With MACE-MPA-0 (machine-learned potential), we obtain for Mg₂Zn₃CdO₆ in #8 a cell volume per atom of 13 Å^3/atom.

Calculations on body-centered cubic tin with r2SCAN (remark: doubtful) yield a cell volume per atom of 27 Å^3/atom. In the lab, Sn (I41/amd) shows a volume of 27.06 Å³/atom (298 K, diffraction).

With rigid-ion Morse (force field), we obtain for TiSnO₄ in #65 a cell volume per atom of 11 Å^3/atom.

Calculations on lanthanum tantalate (LaTaO₄) in #119 with AM05 yield a cell volume per atom of 16 Å^3/atom. Experimentally, LaTaO4 (Cmc21) has a volume of 13.70 Å³/atom (diffraction).

With SevenNet-l3i5 (machine-learned potential), we obtain for Cu₁₂AlZnBi₂ in #187 a cell volume per atom of 14 Å^3/atom.

Calculations on Cd₄SeS₃ in #215 with PET-OMat-S (machine-learned potential) yield a cell volume per atom of 27 Å^3/atom.

With r2SCAN, we obtain for TiRe₂ in #194 a cell volume per atom of 16 Å^3/atom.

With PBEsol, we obtain for Ga in Cmce a cell volume per atom of 19 Å^3/atom. Experimentally, it has a volume of 19.59 Å³/atom (diffraction).

Calculations on Cu2Al3 in I4/mmm with EAM (force field) yield a cell volume per atom of 13 Å^3/atom.

With SevenNet-l3i5 (machine-learned potential), we obtain for matlockite-type BaFI a cell volume per atom of 31 Å^3/atom. When it is measured, the volume is 28.74 Å³/atom (diffraction).

With MACE-MPA-0 (machine-learned potential), we obtain for Zn₂STe in #160 a cell volume per atom of 25 Å^3/atom.

Calculations on MgSnSe₂ in #123 with revTPSS yield a cell volume per atom of 24 Å^3/atom.

Calculations on LaBiAl₂O₆ in #123 with PBEsol yield a cell volume per atom of 11 Å^3/atom.

Calculations on ReW₂MoO₁₂ in #99 with PBE yield a cell volume per atom of 14 Å^3/atom.

Calculations on Ti₄NbRu₅ in #83 with MACE-MPA-0 (machine-learned potential) yield a cell volume per atom of 15 Å^3/atom.

Calculations on GaAlO₃ in #8 with MACE-MPA-0 (machine-learned potential) yield a cell volume per atom of 10 Å^3/atom.